Simulation summary

Within PBEsol, FeSn2 [Fddd] (spins alternating (010) planes) is found to have a cell volume per atom of 18 Å3/atom. As measured, FeSn2 (I4/mcm) has a volume of 18.97 Å³/atom (diffraction).